| Crystal | Space group | Case | Method | Remark | Result | observed |
|---|---|---|---|---|---|---|
| La5CeTaN8 | Immm | - | DFT (r2SCAN) | - | net moment 0.00 μB/atom | - |
| GaAlTe2 (gallium aluminum telluride) | P6_3mc | - | optB86b-vdW | - | density 4.75 g/cm³; energy above competing phases 7 meV/atom | - |
| Pr3Al3V2O12 (praseodymium aluminum vanadium oxide) | Ia-3d | - | hybrid DFT (HSE06) | 4f levels left out | calculated band gap 3.20 eV | - |
| Mn-Rh-Pd-Ga compound MnRhPdGa | I-4m2 | (100) surface plane | DFT (r2SCAN) | - | surface energy 1.77 J/m2 | - |
| MgZn3Ga2Sb2N8 | P1 | - | r2SCAN+rVV10 | - | calculated band gap 1.34 eV | - |
| half-Heusler LiInSn | F-43m | interstitial H | DFT (r2SCAN) | in a cell of 12 atoms | binding energy of one added H atom -1.00 eV; volume that one added H atom takes up 13.9 Å³ | - |
| corundum-type vanadium sesquioxide | - | - | r2SCANh | - | volume 10.0 Å³/atom | volume = 9.86 Å³/atom (diffraction) |
| Cs5AsS4F2 | Cm | - | HSEsol | - | calculated least direct gap 3.29 eV; density 3.57 g/cm³ | - |
| Ga3HfSe3S2 | P3m1 | - | DFT (r2SCAN) | - | bulk modulus 24 GPa | - |
| Y-Rh-Pt compound Y4Rh3Pt9 | R-3m | - | DFT (r2SCAN) | - | energy of formation -0.91 eV/atom | - |
| ScRhTe (scandium rhodium telluride) | P6_3mc | - | DFT (r2SCAN) | - | net moment 0.00 μB/atom | - |
| Be2GeTe4 | I-42m | - | r2SCAN+rVV10 | - | volume 26.5 Å³/atom | - |